First-principles data

We ran PBE0 on Cd₄As₂I₃ [#205] and found that its formation energy per atom is -0.47 eV per atom. We ran PBE0 on jadarite (NaLiHSiB₃O₈) and found that its bulk modulus B is 56 GPa. We ran DFT (r2SCAN) on H-form phosphorus(V) oxide and found that its volume is 15.9 Å³/atom. When P4O10 (R3c) is measured, the volume is 14.59 Å³/atom (diffraction). We ran DFT (r2SCAN) on berthierite (FeSb₂S₄) and found that its volume is 22.4 Å³/atom. In experiments on it, the volume is 21.77 Å³/atom (diffraction). We ran DFT (r2SCAN) on trigonal magnesium bismuthide and found that its bulk modulus B is 41 GPa. As measured, it has a bulk modulus of 37 GPa (trigonal CaAl2Si2-type, 300 K, equation of state fit to powder XRD). When Li₂ZnSnSe₄ [#7] is calculated with r²SCAN+D3, the lattice parameter a is 6.682 angstrom, the b lattice parameter is 7.015 angstrom, the c-axis length is 10.643 angstrom and the interaxial angle β is 128.84 °. In the lab, it shows a = 6.685, b = 7.03 Å (single crystal, 296 K, single-crystal X-ray diffraction, on the paper's own axes). When BGSe [#7] is calculated with RPBE, the lattice parameter a is 7.884 angstrom, the b lattice parameter is 6.822 angstrom, the c-axis length is 15.413 angstrom and the interaxial angle β is 120.74 °. Measurements on BaGa4Se7 (Pc) find a = 7.625, b = 6.511, c = 14.702 Å (X-ray diffraction, on the paper's own axes). When FeB-type manganese monoboride [#62] (geometry optimized with r2SCAN) is calculated with RPA, the cohesive energy is 4.47 eV per atom. We ran DFT (LDA) on A15 V₃Ge [#223] and found that its lattice parameter a is 4.659 angstrom. In experiments on it, a = 4.76 Å (beta-W type (A15)). We ran optB86b-vdW on MgFe2O4 [Imma] (remark: the same as without the splitting, since it is a metal in optB86b-vdW) and found that its highest Γ-point phonon frequency including LO-TO splitting is 620 1/cm. We ran PBE0 on CsCuZrS₃ [#63] (geometry optimized with r2SCAN) and found that its theoretical minimum direct band gap is 2.21 eV. In experiments on CsCuZrS3 (Cmcm), the band gap is 1.42 eV (diffuse reflectance). When diamond cubic Si [Fd-3m] is calculated with HSE06+D3, the theoretical band-gap energy is 1.09 eV. As measured, it has a band gap of 1.1 eV (diamond cubic). We ran DFT (LDA) on B11 TiAg [P4/nmm] and found that its volume is 16.0 Å³/atom. Experimentally, TiAg (P4/mmm) has a volume of 17.17 Å³/atom (diffraction). We ran PBE0 on KAg₂PS₄ [#121] (geometry optimized with r2SCAN) and found that its theoretical band-gap energy is 2.95 eV. In experiments on it, the optical gap is 2.92 eV (at an unstated temperature, from a Tauc plot). We ran vdW-DF-cx on B2 GdRh and found that its longitudinal sound speed c_l is 3.75 km s⁻¹, its transverse sound velocity is 1.60 km s⁻¹ and its Debye temperature θ_D is 199 K. Measurements on it find a Debye temperature of 198 K (CsCl type, polycrystal, calorimetric, heat pulse calorimetry). We ran G0W0 from HSE06 on Tl4CdI6 [P4/mnc] (on the r2SCAN+rVV10 structure) and found that its theoretical band-gap energy is 3.36 eV. Measurements on it find a band gap of 2.8 eV. We ran r²SCAN+D3 on K2NiF4-type distrontium ruthenate and found that its theoretical band-gap energy is 0.00 eV. When selenium tetrachloride [#15] is calculated with r²SCANh, the theoretical minimum direct band gap is 3.94 eV. We ran PBE+D3 on filled skutterudite CeRu₄Sb₁₂ and found that its bulk modulus B is 106 GPa. In experiments on it, the bulk modulus is 96.6 GPa (filled skutterudite, single crystal, 4.2 K, ultrasonic phase comparison). When rock-salt dysprosium arsenide is calculated with vdW-DF-cx, the formation energy per atom is -1.60 eV per atom. In the lab, it shows a formation enthalpy of -78.1 kcal/mol, or -1.69 eV/atom (NaCl structure). We ran B3LYP on huebnerite manganese(II) tungstate and found that its bulk modulus B is 125 GPa. Experimentally, it has a bulk modulus of 131 GPa (single crystal, high-pressure single-crystal diffraction of Macavei and Schulz). When TaFe2 [P63/mmc] is calculated with MS2, the total magnetic moment per atom is 0.90 μB per atom. When ScRh₃ [#221] is calculated with DFT (r2SCAN), the formation energy per atom is -0.65 eV per atom. In experiments on ScRh3 (Pm-3m), the formation enthalpy is -206.8 kJ/mol (powder, direct synthesis calorimetry). When B1 yttrium mononitride is calculated with hybrid DFT (HSE06), the formation energy per atom is -1.81 eV per atom. Experiment gives it a formation enthalpy of -71.5 kcal/mol (fcc, 298 K).